Computed values

We ran LDA on NbGe in No. 225 and found that its bulk modulus is 164 GPa.
We ran MACE-MPA-0 (machine-learned potential) on ZrSiO4 in No. 166 (remark: doubtful: the cell is unstable against strain in DFT) and found that its C11 is 257.7 GPa, its C12 is 204.8 GPa, its C13 is 212.0 GPa, its C33 is 359.1 GPa and its C44 is 205.4 GPa.
When GaInSeTe in No. 187 (under 4 GPa) is calculated with MACE-MPA-0+D3(BJ) (machine-learned potential) (remark: without LO-TO splitting), the highest-frequency Γ mode without LO–TO splitting is 286 cm⁻¹.
When MgCdGa4O8 in F-43m is calculated with GFN1-xTB (tight binding), the lowest optical phonon frequency at Γ (imaginary shown as negative) is 66.74 cm⁻¹.
When MoP (P-6m2) is measured, the volume is 14.35 Å³/atom (diffraction). When MoP in P-6m2 is calculated with LAK, the average volume per atom is 15 A^3/atom.
We ran r²SCAN+D3(BJ) on Sn2W2S5Te3 in No. 156 ((0001)-plane biaxial strain: -1%) and found that its density of states within about 0.4 eV of the Fermi energy is 0.226 states/eV per atom, its strain energy is 2.560 meV per atom and its average in-plane stress (σ_xx + σ_yy)/2 (tensile > 0) is -1.769 GPa.
When Cd3Mn3O8 in No. 12 is calculated with PBEsol, the average volume per atom is 12 A^3/atom.
When ScYSi2O7 in No. 5 ((001)-plane biaxial strain: +3.6%) is calculated with GW (G0W0@PBE), the theoretical E_gap is 7.0 eV.
We ran rigid-ion Morse (force field) on TiGeSi2O8 in No. 71 ((100)-plane biaxial strain: -1%) and found that its average volume per atom is 9 A^3/atom.
When LaCuOSe in P4/nmm (+2% biaxial strain in the (110) plane, other dimensions held) is calculated with PBE, the strain energy is 6.369 meV per atom.
When FeRu in P4/mmm (+0.5% uniaxial strain along [100]) is calculated with PBEsol (remark: doubtful), the density of states within about 0.2 eV of the Fermi energy is 1.346 states/eV per atom, the avg. Fermi velocity v_F is 4.439 10⁵ m/s, the strain energy is 0.406 meV per atom and the axial stress under uniaxial loading (tensile positive) is 2.485 GPa.
In the lab, NbKO3 (Amm2) shows an electronic permittivity of 4.69 and a refractive index of 2.33 (at 633 nm). In the lab, NbKO3 (orthorhombic, Amm2) shows a size of the birefringence of 0.1789 (single crystal, at 532 nm). We ran PBE+D3(BJ) on tetragonal perovskite NbKO3 and found that its lowest optical phonon frequency at Γ (imaginary shown as negative) is -122.5 cm⁻¹, its average ε_∞ is 5.574, its directionally averaged long-wavelength refractive index is 2.361 and its optical birefringence (extraordinary minus ordinary) is -0.261.
When MoSnO5 in No. 38 (under 15 GPa) is calculated with LDA (remark: doubtful), the density of states within about 0.2 eV of the Fermi energy is 0.166 states/eV per atom.
When AlGaN2 in No. 156 (biaxially strained by +1% in the (0001) plane, cell otherwise fixed) is calculated with HSE06@PBE, the theoretical minimum direct band gap is 3.965 eV.
When Au6Cs4S5 in No. 157 (+1.5% uniaxial deformation along [0001]) is calculated with PBEsol (remark: without LO-TO splitting), the highest-frequency Γ mode without LO–TO splitting is 355 cm⁻¹.
Experiment gives HfO2 (phase not stated) a band gap of 5.5 eV (approximate). We ran HSE06 on cubic HfO2 and found that its theoretical E_gap is 5.4 eV.
Measurements on HfGeO4 (I41/a) find a volume of 10.34 Å³/atom (diffraction). When scheelite-type HfGeO4 is calculated with r²SCAN, the average volume per atom is 10 A^3/atom.
We ran PBE on Cd4Se3Te in No. 156 ((0001)-plane biaxial strain: -1.2%) and found that its average volume per atom is 31 A^3/atom.
When NbTi5C3N3 in No. 8 is calculated with r²SCAN, the average volume per atom is 10 A^3/atom.
We ran PBEsol on MoRuHfN3 in No. 107 and found that its a is 3.123 Å, its cell length c is 13.08 Å, its volumetric mass density is 10.87 g/cm³, its average nearest-neighbor distance ⟨d_NN⟩ is 2.030 Å, its minimum first-shell distance around Mo is 1.925 Å and its longest center-to-vertex distance in the Mo coordination polyhedron is 1.925 Å.
Experiment gives unstrained Ge (diamond type, Fd-3m) a highest zone-centre phonon of 301 cm⁻¹ (Raman scattering). When 4H-Ge (biaxially strained by +2.4% in the (0001) plane, cell otherwise fixed) is calculated with PET-OMat-S (machine-learned potential) (remark: without LO-TO splitting), the highest-frequency Γ mode without LO–TO splitting is 265 cm⁻¹.
We ran GFN1-xTB (tight binding) on In6GaAlN8 in P3m1 and found that its C44 is 26.71 GPa.
We ran PBEsol on Ge2Sb2Se5 in No. 8 and found that its average volume per atom is 25 A^3/atom.
When Sn2Si3CGe4 in No. 160 is calculated with PET-OMAD-S (machine-learned potential), the lowest optical phonon frequency at Γ (imaginary shown as negative) is 20.32 cm⁻¹.
When ZnSnMg2O4 in No. 107 (under 2 GPa) is calculated with PBEsol, the average volume per atom is 11 A^3/atom.
When InAg3 in No. 221 (keeping the Mg3In lattice) is calculated with PBE, the average nearest-neighbor distance ⟨d_NN⟩ is 3.183 Å and the mean Ag-site bond distance (CN = 12) is 3.183 Å.
When AlGa5As6 in No. 8 is calculated with PET-OMat-S (machine-learned potential), the modulus of rigidity (Hill average) is 38.36 GPa, the Young's modulus (Voigt–Reuss–Hill average) is 94.80 GPa, the polycrystalline Poisson's ratio ν (Hill average) is 0.236, the calculated Vickers hardness (empirical relation) is 5.792 GPa, the polycrystalline P-wave velocity is 4.806 km s⁻¹ and the transverse elastic wave velocity in the polycrystal is 2.825 km s⁻¹.
When ZrHfPb2O6 in No. 87 is calculated with PBEsol, the theoretical minimum direct band gap is 2.204 eV.
Experiment gives ZrO2 (tetragonal, P42/nmc) a smallest direct gap of 5.87 eV (film, nanostructure, 5 nm layers in Al2O3 nanolaminate, Al2O3 absorption subtracted, optical transmission and reflection). We ran PBE0@PBE on ZrO2 in No. 137 (+2% uniaxial deformation along [110]) and found that its theoretical minimum direct band gap is 6.731 eV.
We ran MACE-MPA-0 (machine-learned potential) on Ti3HfN4 in No. 123 and found that its average volume per atom is 10 A^3/atom.
When VWS2Te2 in No. 156 ((0001)-plane biaxial strain: +1.5%) is calculated with r²SCAN+rVV10, the net magnetization is 0.2 μ_B/atom.
We ran PBEsol on Al5Ru3Co2 in No. 65 and found that its heat of formation is -0.6 eV/atom.